PET-OMAD-S (machine-learned potential) run on Ti5C3P2 (R-3m) finished: bulk modulus B0 = 195 GPa
PET-OMat-S (machine-learned potential) run on RhCo6Pt (P-6m2) finished: bulk modulus B0 = 114 GPa
DFT-PBEsol run on La2Hf2O7 (C2/m) finished: bulk modulus B0 = 108 GPa
DFT-r2SCAN run on LiNbRhAl (F-43m) finished: bulk modulus B0 = 161 GPa
SevenNet-l3i5 (machine-learned potential) run on tetragonal AgNb₂ (P4/nmm) finished: bulk modulus B0 = 131 GPa
MACE-MPA-0 (machine-learned potential) run on K5CoSeO2 (P4/mmm) finished: bulk modulus B0 = 20 GPa
PET-OMAD-S (machine-learned potential) run on epsilon-iron monosilicide (P2₁3) finished: bulk modulus B0 = 214 GPa [expt.: bulk modulus 168 GPa (B20 cubic, 300 K, high-pressure powder XRD)]
DFT-r2SCAN run on K5AuO2Se (P4/mmm) finished: bulk modulus B0 = 27 GPa
PET-OMat-S (machine-learned potential) run on monoclinic CCoFeSi₂Y₂ (Cm) finished: bulk modulus B0 = 127 GPa
DFT-r2SCAN run on cubic AgSbSr₂ (Fm3̄m) finished: bulk modulus B0 = 37 GPa
PET-OMat-S (machine-learned potential) run on hexagonal AlNiTi (P6₃/mmc) finished: bulk modulus B0 = 132 GPa
DFT-r2SCAN run on trigonal Hg₂PbSTe₂ (P3m1) finished: bulk modulus B0 = 29 GPa
DFT-r2SCAN run on trigonal Ge₂SrTe₃ (P3̄m1) finished: bulk modulus B0 = 45 GPa
SevenNet-l3i5 (machine-learned potential) run on LaAgO3 (Ama2) finished: bulk modulus B0 = 88 GPa
DFT-r2SCAN run on orthorhombic Pt₅Zn₃ (Pbam), at the lattice parameters of Pt₅Al₃ finished: bulk modulus B0 = 211 GPa
MACE-MPA-0 (machine-learned potential) run on orthorhombic CaInIr (Pnma) finished: bulk modulus B0 = 78 GPa
SevenNet-0 (machine-learned potential) run on monoclinic Cu₂HgSeTe₃Ti (Cm) finished: bulk modulus B0 = 45 GPa
Stillinger-Weber (force field) run on HgCdTe2 (P63mc) finished: bulk modulus B0 = 42 GPa
PET-MAD-S 1.6+D3(BJ) (machine-learned potential) run on trigonal Cd₂Mg₄S₃Se₃ (P3m1) finished: bulk modulus B0 = 55 GPa
PET-MAD-S 1.6 (machine-learned potential) run on orthorhombic Cs₂SiZn (Cmcm) finished: bulk modulus B0 = 16 GPa
DFT-PBEsol run on rhombohedral Lu₂SeSi (R3̄m) finished: bulk modulus B0 = 75 GPa
MACE-MPA-0 (machine-learned potential) run on monoclinic F₁₀Na₄TiV (C2/m) finished: bulk modulus B0 = 36 GPa
PET-OMat-S (machine-learned potential) run on monoclinic Au₂BiIn₂Ni₂Sb (Pm) finished: bulk modulus B0 = 84 GPa
rVV10 run on HfTe5 (Cmcm), on the lattice of CrTe5 finished: bulk modulus B0 = 37 GPa